Simulation summary

trigonal Li2HfF6 (space group P-31m, No. 162) by HSE06 hybrid DFT => calculated max. energy gap near E_F 9.923 eV, calculated E_gap (HOMO-LUMO) 9.923 eV
cubic Rb2CaNiF6 (space group Fm-3m, No. 225), neutral F monovacancy, 30-atom supercell by HSE06 hybrid DFT => calculated max. energy gap near E_F 2.275 eV, calculated E_gap (HOMO-LUMO) 2.275 eV, net spin magnetization integrated over the cell 5 Bohr magnetons, highest spin magnetic moment among all atomic sites 1.803 Bohr magnetons
In5AlN4As2 (space group P3m1) by MS0 => average DOS within approximately ±0.4 eV of the Fermi level 0.145 states/eV per atom
Ta3Au (space group P4/mmm), (110) surface, 9.5 Å film by HSE06 hybrid DFT => WF 4.69 eV
Sc4AuSe3 (space group P2/c), neutral H interstitial, 32-atom cell, from the pure elements by DFT (PBEsol) => energy of formation 0.01 eV
rhombohedral LaGaO3 (space group R-3c, No. 167), Al substituting for Ga, substituted fraction x = 1/8 by r2SCAN meta-GGA => cell length a 5.510 Å, c-axis length 13.32 Å, mean dopant–neighbour distance over the 6 closest atoms 1.917 Å, relative change in volume per atom -0.945 %
Cr2FePt9 (space group P4/mmm), neutral Pt-on-Fe antisite, 48-atom cell by r2SCAN meta-GGA => average nearest-neighbor outward relaxation at the defect site 0.040 Å, maximum displacement of a host atom from its unrelaxed position 0.041 Å
Zn2TiO4 (space group P4322), Co substituting for Zn (6-fold site), 1 in 8 by r2SCAN meta-GGA => net spin magnetization integrated over the cell 3 Bohr magnetons, highest spin magnetic moment among all atomic sites 2.619 Bohr magnetons
L12 VPt3, Sn substituting for Pt, substituted fraction x = 1/24 by optPBE-vdW (remark: doubtful: it includes the strain energy of another functional's geometry) => energy of substitution 0.54 eV
Sn4Bi2P (space group R-3m), (10-11) surface, 11.0 Å film by DFT (PBEsol) => surface energy γ 0.49 J/m²
tetragonal NaLiMnI4 (space group I-4, No. 82) by DFT-LDA (remark: doubtful) => average electron effective mass 6.47 mₑ
monoclinic Zn8S3Te5 (space group Pm, No. 6), neutral Zn monovacancy (site 8 of 8), 32-atom supercell by DFT (PBEsol) (remark: doubtful) => net spin magnetization integrated over the cell 0.378 Bohr magnetons, highest spin magnetic moment among all atomic sites 0.076 Bohr magnetons
trigonal TiMoCN (space group P3, No. 143), neutral C monovacancy, supercell size: 36 atoms, reference: pure elements by optPBE-vdW (remark: doubtful: it includes the strain energy of another functional's geometry) => energy of formation -0.41 eV
Cd3Hg3S5Se (space group P1), neutral Cd vacancy (site 2 of 3), 36-atom cell, from the pure elements by r2SCAN meta-GGA => energy of formation 3.75 eV
orthorhombic ZnGeN2 (space group Pna21, No. 33), Si substituting for N (site 1 of 2), substituted fraction x = 1/16 by r2SCAN meta-GGA => net spin magnetization integrated over the cell 1 Bohr magnetons, highest spin magnetic moment among all atomic sites 0.246 Bohr magnetons
rhombohedral Ga4Al3P7 (space group R3, No. 146), As substituting for P (site 3 of 3), substituted fraction x = 1/21 by r2SCAN meta-GGA => calculated max. energy gap near E_F 1.899 eV, calculated E_gap (HOMO-LUMO) 1.899 eV
tetragonal Fe2Co (space group I4/mmm, No. 139), Mn substituting for Co, substituted fraction x = 1/9 by r2SCAN+rVV10 (remark: doubtful: it includes the strain energy of another functional's geometry) => energy of substitution 0.97 eV
α′-Ag3In (space group Pm-3m, No. 221) by r2SCAN meta-GGA (remark: doubtful) => average DOS within approximately ±0.4 eV of the Fermi level 0.311 states/eV per atom
tetragonal Fe4Pd5 (space group I4/mmm, No. 139) by EAM (force field) => C44 84.62 GPa, Poisson's ratio from the Hill-averaged bulk and shear moduli 0.359, longitudinal acoustic velocity (polycrystalline average) 4.960 km/s, polycrystalline transverse sound velocity 2.328 km/s, Debye temperature Θ_D from the average sound velocity 328.2 K
MgYPd5P2 (space group P4/mmm), Ni substituting for Pd (14-fold site), 1 in 20 by r2SCAN meta-GGA => cell length a 4.083 Å, c-axis length 8.461 Å, mean dopant–neighbour distance over the 14 closest atoms 2.849 Å, relative change in volume per atom -0.740 %
MnP-type NiSi (space group Pnma), (001) surface, 13.8 Å film by PET-OMat-S (machine-learned potential) => surface energy γ 1.81 J/m²
tetragonal CdZn4S4Se(100) (space group I-4m2, No. 119), 7.8-Å-thick slab by r2SCAN meta-GGA => calculated smallest direct gap 2.454 eV
La3CuSiS7 (space group P63), Cl substituting for S (site 3 of 3), 1 in 28 by DFT (PBEsol) => energy of substitution 0.75 eV
AgC2N3 (space group Pnma), Mg substituting for Ag, 1 in 8 by HSE06 hybrid DFT (remark: doubtful: a hybrid seldom loses a moment, so this one has probably kept a false state from its start) => calculated max. energy gap near E_F 2.956 eV, calculated E_gap (HOMO-LUMO) 0.000 eV, net spin magnetization integrated over the cell 0.000 Bohr magnetons, highest spin magnetic moment among all atomic sites 0.000 Bohr magnetons
Li3CeBi2 (space group C2/m) by DFT (PBEsol) => highest spin magnetic moment among all atomic sites 0.920 Bohr magnetons
tetragonal Nb2Ru (space group I4/mmm, No. 139) by DFT-LDA => average DOS within approximately ±0.2 eV of the Fermi level 0.975 states/eV per atom, average Fermi velocity 3.966 10⁵ m/s
hexagonal Ta2NbN3 (space group P63/mmc, No. 194), neutral N monovacancy (next to 6 Ta), 48-atom supercell by SOGGA => average DOS within approximately ±0.4 eV of the Fermi level 0.307 states/eV per atom
monoclinic HfS3 (space group P21/m, No. 11) by HSE06+D3(BJ) => calculated max. energy gap near E_F 1.973 eV, calculated E_gap (HOMO-LUMO) 1.973 eV [measured: optical gap 1.95 eV (ZrSe3 type, diffuse reflectance spectroscopy)]
orthorhombic VGa2O4 (space group Imma, No. 74), Mo substituting for vanadium, substituted fraction x = 1/4 by r2SCAN meta-GGA => average DOS within approximately ±0.4 eV of the Fermi level 0.078 states/eV per atom, net spin magnetization integrated over the cell 0.094 Bohr magnetons, highest spin magnetic moment among all atomic sites 2.273 Bohr magnetons, spin polarisation near the Fermi level 36.06 %
rhombohedral Nb2WTiC4(11-20) (space group R3m, No. 160), 6.2-Å-thick slab by DFT (PBEsol) => average DOS within approximately ±0.2 eV of the Fermi level 0.488 states/eV per atom
FeCoNi3 (space group I4mm), (100) surface, 4.9 Å film by r2SCAN meta-GGA => magnetization M 1.50 μB per atom
orthorhombic WMoS4 (space group Cmm2, No. 35), atomically thin sheet, 3-layer by DFT-LDA => calculated smallest direct gap 1.690 eV [measured: bulk WMoS4 (alloy, P63/mmc): smallest direct gap 1.85 eV (photoluminescence)]